Simulation summary

Within SevenNet-0+D3(BJ) (machine-learned potential), orthorhombic ThTeF2 in Pmmn is found to have an E_f of -2.93 eV atom⁻¹. trigonal indium gallium aluminum nitride In2GaAlN4 in P3m1 was studied in DFT-PBEsol, where its E_f equals -0.42 eV atom⁻¹. Cd4SSe3 in R-3m was studied in hybrid DFT (HSE06), where its E_f equals -0.62 eV atom⁻¹. Within DFT-PBEsol, tetragonal intermetallic Ti3In2Al in P4/mmm is found to have an E_f of -0.28 eV atom⁻¹. HfMoCN in P31m was studied in r2SCAN+SOC (remark: doubtful: it includes the strain energy of another functional's geometry), where its E_f equals -0.66 eV atom⁻¹. trigonal indium gallium sulfide InGaS2 in P3m1 was studied in r2SCAN+D3(BJ), where its E_f equals -0.76 eV atom⁻¹. monoclinic La3YSc2Se3S3 in Cm was studied in DFT-PBEsol, where its E_f equals -2.01 eV atom⁻¹. trigonal CsKAsH in P3m1 was studied in DFT (r2SCAN), where its E_f equals -0.43 eV atom⁻¹. Ca3NF3 in P21/m was studied in hybrid DFT (HSE06), where its E_f equals -2.91 eV atom⁻¹. trigonal tantalum hafnium vanadium carbide TaHf4VC3 in P3m1 was studied in DFT-PBEsol, where its E_f equals -0.57 eV atom⁻¹. Within AM05, monoclinic Pb3S2BrCl in Cm (remark: doubtful: it includes the strain energy of another functional's geometry) is found to have an E_f of -0.72 eV atom⁻¹. Within mBEEF, orthorhombic Sn4CGe3 in Amm2 (remark: doubtful: it includes the strain energy of another functional's geometry) is found to have an E_f of 0.54 eV atom⁻¹. Within DFT-PBEsol, monoclinic InAl6Sb3As4 in C2/m is found to have an E_f of -0.10 eV atom⁻¹. tetragonal intermetallic TiNi2Ga in P4/mmm was studied in MS0 (remark: doubtful: it includes the strain energy of another functional's geometry), where its E_f equals -0.46 eV atom⁻¹. When TiNi2Ga (Fm-3m) is measured, the formation enthalpy is -170 kJ/mol (298 K, direct reaction calorimetry). Within rev-vdW-DF2, tetragonal intermetallic Mg3TaIr4 in P4/mmm (remark: doubtful: it includes the strain energy of another functional's geometry) is found to have an E_f of -0.48 eV atom⁻¹. tetragonal Y2VAsO8 in I-4m2 was studied in DFT-PBEsol, where its E_f equals -2.77 eV atom⁻¹.